Calculated properties

crystal; symmetry; case; experimental value; functional; remark; highest phonon wavenumber at q = 0 (without LO–TO splitting) [cm^-1]
La-Sc compound LaSc4; I4/mmm, tetragonal; -; -; DFT-PBEsol; without LO-TO splitting; 205
ThSeF2; Pmmn, orthorhombic; lattice parameters set to ThSF2 values; -; DFT-PBEsol; without LO-TO splitting; 423
CaAlGaSe4 (calcium aluminum gallium selenide); Ama2, orthorhombic; -; -; DFT-PBEsol; without LO-TO splitting; 387
Sc6AlN7 (scandium aluminum nitride); Immm, orthorhombic; -; -; HISS; without LO-TO splitting; 766
ScHf2N3 (scandium hafnium nitride); Immm, orthorhombic; -; -; DFT-PBEsol; without LO-TO splitting; 551
MgCd2Zn2S5 (magnesium cadmium zinc sulfide); R3m, rhombohedral; -; -; PET-MAD-S 1.6 (machine-learned potential); without LO-TO splitting; 396
Hf-Co-Al compound HfCoAl5; P4/mmm, tetragonal; -; -; DFT-PBEsol; without LO-TO splitting; 397
Nb2W3C2N3; P3m1, trigonal; -; -; PET-OMAD-S (machine-learned potential); without LO-TO splitting; 708
Si4GeC3; P-43m, cubic; +1.6% (001) biaxial strain, out-of-plane dimension fixed; -; DFT-r2SCAN; without LO-TO splitting; 645
Ba2SrZnS4 (barium strontium zinc sulfide); Cmmm, orthorhombic; -; -; DFT-PBEsol; without LO-TO splitting; 274
Zr-Pt compound ZrPt7; Fm-3m, cubic; -; -; MACE-MPA-0 (machine-learned potential); without LO-TO splitting; 179
Hf3TaCN3; Immm; -; -; PET-MAD-S 1.6 (machine-learned potential); without LO-TO splitting; 626
Zn3GaAlS6 (zinc gallium aluminum sulfide); R3m, rhombohedral; -; -; MACE-MPA-0 (machine-learned potential); without LO-TO splitting; 409
nickelous oxide; P42/mmc, tetragonal; -; NiO (R-3m): highest zone-centre phonon 398.6 cm⁻¹ (295 K, infrared reflectivity); rev-vdW-DF2; without LO-TO splitting; 658
Ti-Pd-Cu compound Ti2PdCu; P4/mmm, tetragonal; lattice parameters set to Sc2PdCu values; -; DFT-r2SCAN; without LO-TO splitting; 185
InGa6P4Sb3; Cm, monoclinic; -; -; DFT-r2SCAN; without LO-TO splitting; 358
V-Tl compound V2Tl; I4/mmm, tetragonal; -; -; MACE-MPA-0 (machine-learned potential); without LO-TO splitting; 216
Ni-Ag-Al compound NiAgAl4; P4/mmm, tetragonal; -; -; DFT-PBEsol; without LO-TO splitting; 324
Pt-Ni compound PtNi5; P-6m2, hexagonal; ε_biax = -1.5% in the (0001) plane; -; PET-OMat-S (machine-learned potential); without LO-TO splitting; 284
A15 V3Ga; Pm-3n; +3% biaxial strain in the (001) plane; -; DFT-HSE06; without LO-TO splitting; 277
Fe-Au-Cu compound FeAu2Cu; P4/mmm, tetragonal; -; -; DFT-PBEsol; without LO-TO splitting; 224
NiAs-type niobium(II) sulfide; -; uniaxial [1-100] strain of +2%, laterally clamped; -; DFT-r2SCAN; without LO-TO splitting; 366
HgZn4Te5; R3m; at 2 GPa; -; PET-OMat-S (machine-learned potential); without LO-TO splitting; 195
B2NP; P3m1; -; -; HSEsol; without LO-TO splitting; 1025